First-principles data

r2SCAN meta-GGA gives zirconium at the indium position (Zr_In) in hexagonal Ni₃In (1 in every 6 substituted) a near-Fermi-level density of states (DOS, window half-width ≈ 0.4 eV) of 0.846 states/eV per atom, a spin polarization ratio near the Fermi energy of -34.10 % and a largest on-site spin moment of 0.257 Bohr magnetons.
DFT (PBEsol) gives silicon at the rhodium position (Si_Rh) in NbRh₃ (Pm3̄m) (4.17% Si-doped) a unit-cell edge length a of 3.844 Å, an average nearest-neighbor distance at the 12-coordinate dopant site of 2.713 Å and a relative change in volume per atom of -0.090 %.
TM predicts that the (101̄0) CaAu₂AgAl₂ surface (P3̄m1) (7.7 Å thick film) (remark: doubtful: it includes the strain energy of another functional's geometry) has a surface energy γ of 1.46 J/m2.
r2SCAN meta-GGA gives the (100) Ta₂NbGa₂ surface (P4/mbm) (10.3 Å thick film) an average distance from each atom to its closest neighbor of 2.596 Å, a film thickness measured between the outermost atomic centers of 9.052 Å and a shortest interatomic contact of 2.496 Å.
DFT (PBEsol) predicts that a neutral Cu-on-Hf antisite in Hf3RhCoCuAl3 (P-6) (27-atom cell) has a near-Fermi-level density of states (DOS, window half-width ≈ 0.4 eV) of 0.499 states/eV per atom.
r2SCAN meta-GGA predicts that bismuth at the silicon position (Bi_Si) in wurtzite-stannite MgCu₂SiSe₄ (1 in every 4 substituted) has a unit-cell edge length a of 8.034 Å, a b lattice parameter of 6.880 Å, a cell parameter along the c axis of 6.596 Å, an average nearest-neighbor distance at the 4-coordinate dopant site of 2.734 Å and a relative change in volume per atom of 3.754 %.
GFN1-xTB (tight binding) gives SnGe₁₁Si₂ (Cm) a theoretical energy of the lowest unoccupied state relative to the highest occupied state of 0.000 eV.
DFT (PBEsol) gives Co₂Ni₂GeSi₃ (Fmm2) a unit-cell edge length a of 5.841 Å, a b lattice parameter of 6.642 Å, a cell parameter along the c axis of 9.449 Å, a ρ of 7.106 g/cm3, an average distance from each atom to its closest neighbor of 2.342 Å and a shortest interatomic contact of 2.326 Å.
When Ba2MnS3 (Pnma) is measured, a = 8.814, b = 4.302, c = 17.048 Å (diffraction, on the paper's own axes). r2SCAN meta-GGA gives Ba₂MnS₃ (Pnma) (remark: not the ground state) a unit-cell edge length a of 8.855 Å, a b lattice parameter of 4.333 Å and a cell parameter along the c axis of 17.17 Å.
In experiments on undoped ZnTe (F-43m), the band gap is 2.39 eV (2 K). HSE06 hybrid DFT predicts that tantalum at the zinc position (Ta_Zn) in ZnTe (zinc telluride) (P6₄22) (1 in every 12 substituted) has a theoretical maximum gap around the Fermi energy of 0.628 eV and a theoretical energy of the lowest unoccupied state relative to the highest occupied state of 0.628 eV.
r2SCAN meta-GGA gives zinc at the arsenic position (Zn_As) in Mn₄AlC₂As (P6̄m2) (1 in every 4 substituted) (remark: doubtful) a net spin magnetisation per cell of 39.03 Bohr magnetons.
r²SCAN+rVV10 predicts that an isolated sheet of MnSbTe (P3m1) (3-layer) has a work function φ of 5.02 eV.
TM gives a neutral Pt interstitial in Ca3Pt2Ge3 (P21/m) (32-atom cell, from the pure elements) (remark: doubtful: it includes the strain energy of another functional's geometry) a formation energy of 0.70 eV.
Measurements on bulk NbS3 (type II, P21/m) find a band gap of 0.38 eV (Peierls (CDW) gap 2Δ, below the Peierls transition, resistivity). GAM gives an isolated sheet of triclinic niobium trisulfide (1L) a theoretical direct gap Eg,dir of 0.872 eV.
DFT (PBEsol) predicts that the (010) TaW₅Mo surface (Fmm2) (11.2 Å thick film) has a surface energy γ of 3.40 J/m2.
PBEsol+D3(BJ) predicts that a (311)-oriented surface of gray tin (tin) (H-capped slab of thickness 9.9 Å) has an ionisation energy of 4.78 eV.
LAK predicts that hafnium at the titanium position (Hf_Ti) in Ta₃TiC₄ (I4/mmm) (1 in every 4 substituted) has a near-Fermi-level density of states (DOS, window half-width ≈ 0.4 eV) of 0.285 states/eV per atom.
DFT-LDA gives neutral helium at an interstitial site (Heᵢ) in Rb₂NbCl₆ (Fm3̄m) (pure-element reservoirs, 36-atom supercell) (remark: doubtful: it includes the strain energy of another functional's geometry) a formation energy of 0.12 eV.
vdW-DF-C09 gives K2CuAgHf2S6 (Amm2) a theoretical energy band gap of 0.83 eV.
HSE06 hybrid DFT gives Pu2RuOsB8 (Amm2) (remark: not the ground state) a near-Fermi-level density of states (DOS, window half-width ≈ 0.4 eV) of 0.118 states/eV per atom, a spin polarization ratio near the Fermi energy of 22.08 % and a largest on-site spin moment of 4.413 Bohr magnetons.
DD-RSH-CAM predicts that K₃B₆O₁₀Cl (KBOC) (R3m) has a theoretical maximum gap around the Fermi energy of 9.399 eV and a theoretical energy of the lowest unoccupied state relative to the highest occupied state of 9.399 eV.
MVS gives Al substituting for Zn (next to 3 S and 1 Te) in Zn3S2Te (R3m) (1 in 12) a theoretical maximum gap around the Fermi energy of 1.442 eV and a theoretical energy of the lowest unoccupied state relative to the highest occupied state of 0.000 eV.
In experiments on Zn3V2O8 (Cmce), the band gap is 2.96 eV (powder, UV-vis absorption edge with integrating sphere). revPBE0 predicts that α-zinc orthovanadate has a theoretical maximum gap around the Fermi energy of 5.302 eV and a theoretical energy of the lowest unoccupied state relative to the highest occupied state of 5.302 eV.
DFT-LDA predicts that GeSi10C (P3m1) has a theoretical energy of the lowest unoccupied state relative to the highest occupied state of 0.000 eV.